Computed values

cubic SrF$_2$
functional: SevenNet-l3i5 (machine-learned potential)
average volume per atom: 16.8 Å^3/atom
experiment: volume 15.54 Å³/atom (diffraction)

CaAg$_2$InS$_4$ (space group I$\bar{4}$2m)
functional: HSEsol
average volume per atom: 21.4 Å^3/atom

RbKCaSnO$_4$ (space group P2/m)
functional: DFT-r2SCAN
average volume per atom: 15.3 Å^3/atom

Ga$_6$PAs$_5$ (space group P3m1)
functional: r²SCAN+D3(BJ)-ATM
average volume per atom: 22.1 Å^3/atom

NbSb (space group P2$_1$3)
functional: rSCAN
average volume per atom: 20.0 Å^3/atom

Na$_2$MoBr$_6$ (space group R$\bar{3}$), -4.5% strain applied along the [11$\bar{2}$0] axis
functional: rVV10
average volume per atom: 28.0 Å^3/atom

SrPd (space group R$\bar{3}$m)
functional: HISS+SOC
average volume per atom: 35.1 Å^3/atom

GaAsSiTe (space group P3m1)
functional: r²SCAN+rVV10
average volume per atom: 26.3 Å^3/atom

rock-salt NbC (space group Fm-3m)
functional: PET-MAD-S 1.6 (machine-learned potential)
average volume per atom: 11.4 Å^3/atom
experiment: volume 11.16 Å³/atom (diffraction)

Tl$_2$Te$_5$ (space group I4/m)
functional: DFT-r2SCAN
average volume per atom: 36.7 Å^3/atom

Zr$_8$TaW (space group P$\bar{1}$)
functional: vdW-DF3-opt1
average volume per atom: 21.1 Å^3/atom

low cristobalite (SiO$_2$), +3% strain applied along the [001] axis
functional: DFT-PBEsol
average volume per atom: 15.4 Å^3/atom
experiment: unstrained SiO2 (P41212): volume 14.27 Å³/atom (diffraction)